orthorhombic W-Ga compound WGa (Cmcm); DFT-LDA; volume 14.7 Å³ per atom
AgHgPSe4 (Pc); DFT (PBEsol); volume 24.1 Å³ per atom
SrSc2O4 (Ama2), -0.5% biaxial strain in the (010) plane; DFT (PBEsol); volume 16.6 Å³ per atom
Mn4Pd3Cu (P4/mmm); DFT (PBEsol) (remark: not the ground state); volume 14.0 Å³ per atom
triclinic CdHg3H4Br4 (P1); PET-OMat-S (machine-learned potential); volume 30.2 Å³ per atom
Si2CGe (P3m1), +0.8% biaxial strain in the (0001) plane; GFN1-xTB (tight binding); volume 16.8 Å³ per atom
rhombohedral AgTaCl6 (silver tantalum chloride) (R-3), pressure: 0.5 GPa; LAK; volume 24.8 Å³ per atom
hexagonal WNbGe2 (tungsten niobium germanide) (P-6m2); r2SCAN+SOC; volume 16.4 Å³ per atom
FeB-type HfSi, (100) biaxial strain, ε = +1.5%; DFT (PBEsol); volume 17.0 Å³ per atom [measured: unstrained HfSi (Pnma): volume = 16.97 Å³/atom (diffraction)]
HfZrN2 (P-3m1); optB88-vdW; volume 11.8 Å³ per atom
trigonal HfZr2C3 (hafnium zirconium carbide) (P3m1); rev-vdW-DF2; volume 16.0 Å³ per atom
tetragonal Al-Pt compound AlPt (P4/mmm); r2SCAN-L; volume 14.6 Å³ per atom